When TbNiIn2 in Cmcm, orthorhombic is calculated with r2SCAN, the average on-site harmonic force constant for terbium is 90 N/m, the average on-site harmonic force constant for nickel is 89 N/m and the average on-site harmonic force constant for indium is 107 N/m.
We ran r2SCAN+U on MnTi2SbO8 in Cmmm, orthorhombic (at 600 K) and found that its frequency below which phonons contribute 50% of κL in 100 nm grains is 134 1/cm and its frequency below which phonons contribute 90% of κL in 100 nm grains is 353 1/cm.
We ran r2SCAN+rVV10 on BaMg2BiSb in P3m1, trigonal (at 300 K) and found that its a-axis lattice thermal conductivity of a single 100 nm grain is 3.6 W/(m·K), its single-grain lattice thermal conductivity κl (b axis, 100 nm grain) is 3.6 W/(m·K) and its intragrain lattice thermal conductivity along c for a grain size of 100 nm is 2.7 W/(m·K).
When CsTlY2S4 in P-6m2, hexagonal (at 300 K) is calculated with r2SCAN+rVV10, the κ_lat is 2.7 W/(m·K), the lattice contribution to thermal conductivity in the isotopically pure limit is 2.7 W/(m·K), the phonon thermal conductivity for a grain size of 100 nm is 2.0 W/(m·K), the phonon thermal diffusivity Dph is 1.8 mm²/s, the isochoric volumetric heat capacity is 1.44 MJ/(m³ K) and the heat-capacity-weighted anharmonic phonon linewidth as a percentage of frequency is 2.3.
When DyAg2In in Fm-3m is calculated with r2SCAN, the superconducting transition temperature for μ* = 0.10 without 4f moments is 0.29 K and the superconducting transition temperature for μ* = 0.16 without 4f moments is 0.00 K.
We ran r2SCAN on double perovskite La2MgHfO6 and found that its phonon contribution to the Helmholtz free energy (T = 50 K) is 58 meV/atom, its phonon contribution to the Helmholtz free energy (T = 100 K) is 56 meV/atom, its phonon contribution to the Helmholtz free energy (T = 200 K) is 45 meV/atom, its phonon contribution to the Helmholtz free energy (T = 298 K) is 26 meV/atom, its phonon contribution to the Helmholtz free energy (T = 600 K) is -70 meV/atom and its phonon contribution to the Helmholtz free energy (T = 1000 K) is -253 meV/atom.
We ran r2SCAN+U + SOC on holes in MgNiF6 in R-3 (remark: The holes are so heavy that they may hop rather than move in bands, which the calculation assumes) and found that its maximum PF/τ at 300 K is 23 ×10¹⁰ W/(m K² s), its maximum PF/τ at 600 K is 24 ×10¹⁰ W/(m K² s) and its maximum PF/τ at 900 K is 23 ×10¹⁰ W/(m K² s).
When Mg2Pd3O8 in C2/m (at 300 K) is calculated with r2SCAN, the frequency below which phonons contribute 50% of κL in 100 nm grains is 111 1/cm and the frequency below which phonons contribute 90% of κL in 100 nm grains is 227 1/cm.
When MgSiP2 (magnesium silicon diphosphide) in Pna21, orthorhombic is calculated with r2SCAN, the position of the strongest Raman peak is 201 1/cm, the percentage share of the strongest Raman line in the spectrum's area is 16, the Raman scattering efficiency of the most intense mode is 160 ×10⁻⁹ per cm per sr, the sum of the scattering efficiencies of all Raman lines is 960 ×10⁻⁹ per cm per sr and the ⟨ε∞⟩ is 7.68. When MgSiP2 (I-42d) is measured, the electronic permittivity is 7.423 (single crystal, in the basal plane, ellipsometry).
We ran r2SCAN + SOC on positive charge carriers (holes) in SrAgScTe3 in P21/m, monoclinic (remark: The undoped crystal's own electrons and holes change the coefficient by 10 μV/K or more up to 10¹⁸ per cm³ at 600 K and up to 10¹⁹ at 900 K, and the second set's often at heavier doping and lower temperature too. Those values hang on the gap, and on giving electrons and holes the same relaxation time. r2SCAN usually makes a gap too narrow. HSE06 gives these bands a gap of 0.81 eV) and found that its thermoelectric power (TEP) at 600 K with doping of 1e+18 per cubic centimetre is 336 uV/K, its thermoelectric power (TEP) at 600 K with doping of 1e+19 per cubic centimetre is 319 uV/K, its thermoelectric power (TEP) at 600 K with doping of 1e+20 per cubic centimetre is 156 uV/K and its thermoelectric power (TEP) at 600 K with doping of 1e+21 per cubic centimetre is 54 uV/K.
We ran PBEsol + SOC on La3SnTe2 in Immm and found that its relative increase in electrical resistivity with temperature at 300 K is 0.35 % per K, its specific electrical resistance at 77 K is 5.6 μΩ-cm, its lowest 8 nm nanowire resistivity among the three axes at 300 K is 44 μΩ-cm, its current-weighted carrier mean free path ℓ (300 K) is 9.8 nm, its Drude relaxation time at 300 K is 17 fs and its electronic heat conductivity λe at 300 K by the Wiedemann–Franz–Lorenz law is 25 W/(m·K).
We ran r2SCAN on Zr2RuPdSb2 in I-42d, tetragonal and found that its highest infrared-active longitudinal optical mode frequency is 251 1/cm.
When electrons in the conduction band of Li2CdGeO4 in Pmn21, orthorhombic is calculated with r2SCAN + SOC, the maximum PF/τ at 300 K is 2.5 ×10¹⁰ W/(m K² s), the maximum PF/τ at 600 K is 7.0 ×10¹⁰ W/(m K² s) and the maximum PF/τ at 900 K is 13 ×10¹⁰ W/(m K² s).
We ran r2SCAN on YWN3 in R3c, rhombohedral and found that its average on-site harmonic force constant for yttrium is 156 N/m, its average on-site harmonic force constant for tungsten is 516 N/m and its average on-site harmonic force constant for nitrogen is 257 N/m.
We ran HSE06 on Sn4Se3S in Pm and found that its high-frequency dielectric constant is 13.9, its refractive index is 3.73, its birefringence magnitude is 0.245, its sub-bandgap reflectance is 0.333 and its high-frequency polarizability α∞ is 41.2 Å³ per formula unit.
We ran HSE06 + SOC on positive charge carriers (holes) in alpha-lithium amidoborane (LiBNH5) and found that its thermoelectric power (TEP) at 300 K with doping of 1e+18 per cubic centimetre is 713 uV/K, its thermoelectric power (TEP) at 300 K with doping of 1e+19 per cubic centimetre is 515 uV/K, its thermoelectric power (TEP) at 300 K with doping of 1e+20 per cubic centimetre is 317 uV/K and its thermoelectric power (TEP) at 300 K with doping of 1e+21 per cubic centimetre is 123 uV/K.